DFT results

Q: What does PET-OMat-S+D3(BJ) (machine-learned potential) give for hexagonal lithium barium bismuth arsenide (Li<sub>2</sub>Ba<sub>2</sub>BiAs) [P-6m2]?
A: The bulk modulus B<sub>0</sub> is 33 GPa.

Task: estimate the rVV10 result for Zn4Se3Te [Pmm2] (+3.6% shear strain between [100] and [001]).
Answer: strain energy E<sub>s</sub> 1.414 meV atom⁻¹ and shear component of the stress tensor 0.505 GPa

Q: What does DFT (r2SCAN) give for W3Mo [Fm-3m]?
A: The volume per atom is 15.8 Å^3/atom.

Task: estimate the hybrid DFT (HSE06) result for tetragonal strontium gallium scandium sulfide (SrGaScS<sub>4</sub>) [P4/nbm] (constrained to the SrGaAlS<sub>4</sub> lattice).
Answer: theoretical E<sub>g</sub>^dir 3.951 eV

Task: estimate the DFT (PBEsol) result for tetragonal hafnium molybdenum nitride (HfMoN) [P4/nmm].
Answer: elastic modulus C<sub>33</sub> 503.5 GPa, elastic modulus C<sub>44</sub> 123.5 GPa, Poisson's ratio (Voigt–Reuss–Hill average) 0.260, aggregate compressional wave velocity V<sub>P</sub> 6.234 km s⁻¹, transverse acoustic velocity v<sub>T</sub> in polycrystalline form 3.551 km s⁻¹ and elastic-constant Debye temperature T<sub>D</sub> 500.9 K

Task: estimate the vdW-DF-cx result for cubic lithium hafnium iridium silicide (LiHfIrSi) [F-43m].
Answer: volume per atom 14.6 Å^3/atom

Q: What does rVV10 give for monoclinic TlWOI<sub>2</sub>Br<sub>2</sub> [C2/m]?
A: The DOS near E<sub>F</sub> (about ±0.4 eV) is 0.573 states/eV per atom, the VRH shear modulus G is 18.61 GPa, the E<sub>Hill</sub> is 46.86 GPa, the highest Γ-point phonon frequency of the simulation cell is 438.8 cm-1, the mixing energy relative to WTlOBr<sub>4</sub> and WTlOI<sub>4</sub> in the C2/m structure is 2.685 meV atom⁻¹ and the Poisson's ratio (Voigt–Reuss–Hill average) is 0.259.

Q: What does PBEsol+SOC give for Co4Al4Si3Ge [I4mm]?
A: The DOS near E<sub>F</sub> (about ±0.4 eV) is 0.526 states/eV per atom.

Q: What does DFT (r2SCAN) give for BaSeBr [Immm] (-4.5% uniaxial strain along [010])?
A: The lowest zone-centre optic mode frequency (negative when imaginary) is 42.36 cm-1, the average electronic part of the relative permittivity is 3.712 and the n<sub>∞</sub> (orientational average) is 1.927.

Q: What does DFT (r2SCAN) give for Mn2PtGe [P4/mmm]?
A: The DOS near E<sub>F</sub> (about ±0.2 eV) is 0.514 states/eV per atom, the average Fermi velocity is 4.999 10⁵ m/s, the DOS spin polarization near E<sub>F</sub> is 13.19 % and the largest single-site spin moment (m<sub>max</sub>) is 3.986 Bohr magnetons.

Task: estimate the DFT (PBEsol) result for V2GeO [R3m] (remark: doubtful: the cell is unstable against strain in DFT).
Answer: elastic modulus C<sub>11</sub> 194.3 GPa, elastic modulus C<sub>12</sub> 294.0 GPa, elastic modulus C<sub>13</sub> 121.5 GPa, elastic modulus C<sub>33</sub> 435.6 GPa and elastic modulus C<sub>44</sub> -293.0 GPa

Task: estimate the r²SCAN+D3(BJ) result for monoclinic PtBr<sub>2</sub>ClI [C2/m].
Answer: volume per atom 27.1 Å^3/atom

Q: What does DFT (PBEsol) give for GeO2 [Fm-3m]?
A: The volume per atom is 9.1 Å^3/atom.
Experiment gives GeO2 (P42/mnm) a volume of 9.23 Å³/atom (diffraction).

Q: What does DFT (r2SCAN) give for tetragonal Ta-Ti-Mo compound Ta<sub>2</sub>TiMo<sub>3</sub> [P4/mmm]?
A: The room-temperature resistivity is 14.5 micro-ohm cm.

Q: What does DFT (PBEsol) give for monoclinic rubidium sodium cadmium oxide (RbNaCdO<sub>2</sub>) [C2/m]?
A: The volume per atom is 18.3 Å^3/atom.

Task: estimate the MACE-MPA-0 (machine-learned potential) result for orthorhombic Nb-Ru-Ir-Co compound NbRuIrCo [Pmmm] (biaxial ε<sub>∥</sub> = +1.6%, (001) plane).
Answer: strain energy E<sub>s</sub> 9.032 meV atom⁻¹ and mean in-plane stress (negative in compression) 6.170 GPa

Task: estimate the PBEsol+SOC result for SrMn2Sn2 [I4/mmm].
Answer: DOS near E<sub>F</sub> (about ±0.2 eV) 0.483 states/eV per atom, largest single-site spin moment (m<sub>max</sub>) 3.388 Bohr magnetons and maximum absolute local orbital moment 0.029 Bohr magnetons

Task: estimate the DFT (r2SCAN) result for Nb2Cu [P21/m].
Answer: ρ<sub>calc</sub> 8.713 g/cm³, average nearest-neighbor distance 2.681 Å, cell length a 2.693 Å, b-axis lattice constant 4.501 Å, unit-cell edge length c 7.867 Å and β angle of the conventional unit cell 94.50 deg

Q: What does DFT (PBEsol) give for triclinic Cd<sub>5</sub>STe<sub>3</sub>Se [P1]?
A: The volume per atom is 30.8 Å^3/atom.

Task: estimate the DFT (PBEsol) result for tetragonal Cu-In-Au-Sn compound Cu<sub>4</sub>In<sub>3</sub>AuSn<sub>4</sub> [I-42m].
Answer: enthalpy of formation -0.03 eV atom⁻¹

Q: What does DFT-LDA give for tetragonal V-Mo-Cu-Al compound VMo<sub>3</sub>Cu<sub>4</sub>Al<sub>4</sub> [I4mm] (at 16 GPa)?
A: The theoretical band gap E<sub>g</sub> is 0.00 eV.

Task: estimate the DFT (PBEsol) result for triclinic titanium silver bromide (TiAgBr<sub>6</sub>) [P-1].
Answer: ρ<sub>calc</sub> 4.393 g/cm³, average nearest-neighbor distance 2.492 Å, cell length a 5.840 Å, b-axis lattice constant 6.803 Å, unit-cell edge length c 6.947 Å and mean first-shell distance ⟨R⟩ for the Br site 2.529 Å

Q: What does AM05 give for orthorhombic Ta-Nb-Mo compound Ta<sub>4</sub>Nb<sub>2</sub>Mo [Cmmm]?
A: The DOS near E<sub>F</sub> (about ±0.4 eV) is 0.962 states/eV per atom.

Task: estimate the rev-vdW-DF2 result for trigonal InGeAsS [P3m1].
Answer: volume per atom 25.3 Å^3/atom